{"formula": "silver gallium ditelluride", "sg": "No. 166", "case": "keeping the InGaTe2 lattice", "xc": "r²SCAN", "calculated E_gap [eV]": 0.00, "measured": "unstrained AgGaTe2 (I-42d): band gap 1.32 eV"}
{"formula": "zinc-blende ZnTe", "case": "under biaxial strain of +1.5% in the (111) plane", "xc": "GGA-PBEsol", "softest optical mode frequency at q = 0 (negative if unstable) [1/cm]": 173.1, "average lattice thermal conductivity at 300 K [W/(m K)]": 19.09, "lattice contribution to the thermal conductivity normal to the c axis at 300 K [W/(m K)]": 18.66, "κ_L along the c axis at 300 K [W/(m K)]": 19.94, "average lattice thermal conductivity of the isotopically pure crystal at 300 K [W/(m K)]": 19.98, "measured": "unstrained ZnTe (F-43m): thermal conductivity 18 W/(m K) (300 K), thermal conductivity 0.18 W/(cm K) (300 K, lattice part)"}
{"formula": "Ir4P4TeS3", "sg": "R3", "xc": "GGA-PBEsol", "average electron effective mass [m₀]": 0.53}
{"formula": "Fe3Al", "sg": "Fm-3m", "case": "+2% biaxial strain in the (001) plane, other dimensions held", "xc": "SCAN", "net magnetization [μ_B/atom]": 1.90, "measured": "unstrained Fe3Al (Fm-3m): saturation moment per atom 1.3 μB"}
{"formula": "ZnAgPd2", "sg": "No. 2", "xc": "HSE", "calculated E_gap [eV]": 0.00}
{"formula": "NbSc2LiO6", "sg": "No. 146", "xc": "GGA-PBEsol", "K_0 [GPa]": 111}
{"formula": "InHf3N", "sg": "No. 47", "xc": "GGA-PBEsol", "mean density of states in a window of roughly ±0.2 eV centred on E_F [states/eV per atom]": 0.648, "Drude ħω_p (rms average over x, y and z) [eV]": 3.468, "directionally averaged resistivity–mean free path product [10⁻¹⁶ Ω m²]": 15.62}
{"formula": "barium disulfide", "sg": "No. 71", "case": "under biaxial strain of +1.2% in the (010) plane", "xc": "GGA-PBEsol", "E(ε) − E(0) [meV/atom]": 1.632, "half-trace of the in-plane stress tensor (compression negative) [GPa]": 0.773}